DFT results

| compound | symmetry | expt. | functional | result |
|---|---|---|---|---|
| In2Ta3Cl9 | C2/m | - | HSE06 hybrid DFT | calculated minimum direct energy gap 1.86 eV |
| In5SnSb3Te | P1 | - | HSE06 hybrid DFT | calculated minimum direct energy gap 0.30 eV |
| Ca2NH | Fd-3m | - | HSE06 hybrid DFT | calculated minimum direct energy gap 2.48 eV |
| TlSe-type TlInS2 | - | TlInS2 (layered, C2/c): smallest direct gap 2.58 eV (10 K, absorption and reflection spectroscopy); TlInS2 (monoclinic layered, C2/c): band gap 2.23 eV (300 K, optical measurements) | HSE06 hybrid DFT | calculated minimum direct energy gap 1.40 eV; calculated E_g^SOC 1.18 eV |
| chalcopyrite LiInSe2 | I-42d | LiInSe2 (Pna21): band gap 2.83 eV (300 K, UV-vis-NIR transmission) | HSE06 hybrid DFT | calculated minimum direct energy gap 2.61 eV |
| Sb2Te3 | R-3m | density 6.29 g/cm³ (solid at its melting point) | HSE06+D3 | calculated minimum direct energy gap 0.20 eV; mass density 6.84 g/cm3; ΔE vs. competing phases -34 meV atom⁻¹ |
| BiWSbO6 | C2 | - | HSE06 hybrid DFT | calculated minimum direct energy gap 3.24 eV |
| Mg2TaN3 | Cmc21 | - | HSE06 hybrid DFT | calculated minimum direct energy gap 4.32 eV |
| Ag2HgGeTe4 | I-4 | - | HSE06 hybrid DFT | calculated minimum direct energy gap 0.55 eV |
| Sc3GaO6 | Ia-3 | - | HSE06 hybrid DFT | calculated minimum direct energy gap 4.41 eV |
| Y5Si3N9 | Cmce | - | HSE06 hybrid DFT | calculated minimum direct energy gap 3.06 eV; calculated E_g^SOC 3.03 eV; mass density 5.10 g/cm3; ΔE vs. competing phases 80 meV atom⁻¹ |
| In2Se2S | P61 | - | HSE06 hybrid DFT | calculated minimum direct energy gap 2.14 eV; calculated E_g^SOC 2.05 eV; mass density 4.84 g/cm3; ΔE vs. competing phases 2 meV atom⁻¹ |